Benchmark for C4H2ON3ClF6 (P-1)

Volume
- calculated, r2SCAN+rVV10: 11.79 Å³/atom
- calculated, r2SCAN+D4: 12.22 Å³/atom
- expt.: 13.20 Å³/atom (296 K, diffraction)